[MS2] Ta3Nb5 (Pmmm): enthalpy of formation = 0.00 eV atom⁻¹
[MACE-MPA-0 (machine-learned potential)] CuNi3In2 (P-6m2): enthalpy of formation = -0.05 eV atom⁻¹
[r²SCAN] fluorite CdF2 (Fm-3m): enthalpy of formation = -2.49 eV atom⁻¹; vs measured: formation enthalpy = -700 kJ/mol (298 K, thermochemical tables)
[PBE] ordered ZnS0.5Se0.5 (P6_3mc): enthalpy of formation = -0.74 eV atom⁻¹
[PET-MAD-S 1.6 (machine-learned potential)] ordered Sn0.2Si0.8C (I-4m2): enthalpy of formation = -0.05 eV atom⁻¹
[r²SCAN] HfZr2N3 (P-3m1): enthalpy of formation = -1.95 eV atom⁻¹
[PBE] BaTlSiH (P3m1): enthalpy of formation = -0.20 eV atom⁻¹
[PBE] ScNbS4 (P-6m2) (remark: doubtful: it includes the strain energy of another functional's geometry): enthalpy of formation = -1.07 eV atom⁻¹
[PBE] CoGeSb (Pbca): enthalpy of formation = -0.09 eV atom⁻¹
[PBEsol] ordered Sn0.5Si0.5O2 (I-4): enthalpy of formation = -2.11 eV atom⁻¹
[PBEsol] InAl2 (P-3m1): enthalpy of formation = 0.15 eV atom⁻¹
[PBEsol] HfTiSi (F-43m) (remark: doubtful: it includes the strain energy of another functional's geometry): enthalpy of formation = 0.51 eV atom⁻¹
[revPBE] BC2N (Pmm2): enthalpy of formation = -0.21 eV atom⁻¹
[SevenNet-0 (machine-learned potential)] Sr3TiRu2O9 (Cmmm): enthalpy of formation = -2.25 eV atom⁻¹
[r²SCAN] In2AlN2Sb (P3m1): enthalpy of formation = -0.26 eV atom⁻¹
[PBE] Mn2Ag4GaPb (R-3m): enthalpy of formation = 0.19 eV atom⁻¹
[PBE] ordered AgI0.5Br0.5 (P4/nmm): enthalpy of formation = -0.33 eV atom⁻¹
[PBE] Pb5Ge2Si5 (P3m1): enthalpy of formation = 0.23 eV atom⁻¹
[r2SCAN+D3(BJ)-ATM] VSnS4 (P2/m) (remark: doubtful: it includes the strain energy of another functional's geometry): enthalpy of formation = -0.73 eV atom⁻¹
[MACE-MPA-0 (machine-learned potential)] Hf3NbO8 (P4/mmm): enthalpy of formation = -3.37 eV atom⁻¹
[PBE] A15 trichromium silicide: enthalpy of formation = -0.35 eV atom⁻¹; vs measured: formation enthalpy = -30 kcal/mol (298 K)
[SevenNet-0 (machine-learned potential)] In4Te2SeS, sheet: enthalpy of formation = -0.41 eV atom⁻¹
[SevenNet-0 (machine-learned potential)] EuPb3 (Pm-3m) (remark: not the ground state): enthalpy of formation = -0.39 eV atom⁻¹; vs measured: formation enthalpy = -41.94 kcal/mol, or -0.4547 eV/atom (AuCu3 type, 298 K, DTA)
[PBE] Ni6MnS8 (Fm-3m): enthalpy of formation = -0.29 eV atom⁻¹